cubic K2SnCl6 (Fm-3m): calculated and measured properties

### Highest zone-center phonon (calculated without LO-TO splitting)
| source | value | notes |
|---|---|---|
| expt. | 322 cm⁻¹ | powder, Raman spectroscopy |
| PBE | 292.4 cm⁻¹ | calculated |
| PET-MAD-S 1.6 (machine-learned potential) | 313.9 cm⁻¹ | calculated |

### Formation energy
| source | value | notes |
|---|---|---|
| expt. | -1518 kJ/mol, or -1.748 eV/atom | formation enthalpy, single crystal, 298 K |
| expt. | -1482 kJ/mol, or -1.707 eV/atom | formation enthalpy, cubic |
| expt. | -1477 kJ/mol, or -1.7009 eV/atom | formation enthalpy, 298 K |
| PET-OMat-S (machine-learned potential) | -1.645 eV/atom | calculated |
| SevenNet-0 (machine-learned potential) | -1.549 eV/atom | calculated |
| PET-MAD-S 1.6 (machine-learned potential) | -1.727 eV/atom | calculated |
| PBE | -1.507 eV/atom | calculated |
| r2SCAN+rVV10 | -1.789 eV/atom | calculated |
| PBEsol | -1.527 eV/atom | calculated |
| PET-OMAD-S (machine-learned potential) | -1.509 eV/atom | calculated |
| r²SCAN | -1.701 eV/atom | calculated |

### Lattice constant a
| source | value | notes |
|---|---|---|
| expt. | 9.988 Å | - |
| expt. | 10 Å | cubic |
| expt. | 9.96 Å | K2PtCl6 type |
| expt. | 9.99 Å | K2PtCl6 type (J1_1) |
| PBEsol | 9.92 Å | calculated |
| r²SCAN | 9.998 Å | calculated |
| PBE | 10.21 Å | calculated |

### Bulk modulus
| source | value | notes |
|---|---|---|
| expt. | 14.3 GPa | - |
| PET-OMat-S (machine-learned potential) | 11.09 GPa | calculated |
| AM05 | 10.49 GPa | calculated |
| r²SCAN | 16.74 GPa | calculated |
| PBEsol | 15.39 GPa | calculated |
| r2SCAN+rVV10 | 19.8 GPa | calculated |

### Volume
| source | value | notes |
|---|---|---|
| expt. | 27.45 Å³/atom | diffraction |
| expt. | 27.64 Å³/atom | diffraction |
| r2SCAN+rVV10 | 26.81 Å³/atom | calculated |
| MACE-MPA-0+D3(BJ) (machine-learned potential) | 27.32 Å³/atom | calculated |
| SevenNet-0 (machine-learned potential) | 30.05 Å³/atom | calculated |
| MACE-MPA-0 (machine-learned potential) | 29.57 Å³/atom | calculated |
| LDA | 25.02 Å³/atom | calculated |
| LAK | 27.13 Å³/atom | calculated |
| r²SCAN | 27.76 Å³/atom | calculated |
| PET-OMAD-S (machine-learned potential) | 27.36 Å³/atom | calculated |
| WC | 26.67 Å³/atom | calculated |
| PET-OMat-S (machine-learned potential) | 29.98 Å³/atom | calculated |
| PBEsol | 27.12 Å³/atom | calculated |
| PBE | 29.79 Å³/atom | calculated |
| BLYP | 31.61 Å³/atom | calculated |
| PET-MAD-S 1.6 (machine-learned potential) | 27.8 Å³/atom | calculated |

### Density
| source | value | notes |
|---|---|---|
| expt. | 2.71 g/cm³ | cubic |
| expt. | 2.7 g/cm³ | specific gravity |
| expt. | 2.687 g/cm³ | specific gravity |
| PBEsol | 2.787 g/cm³ | calculated |
| r²SCAN | 2.722 g/cm³ | calculated |
| r2SCAN+rVV10 | 2.82 g/cm³ | calculated |
| PBE | 2.537 g/cm³ | calculated |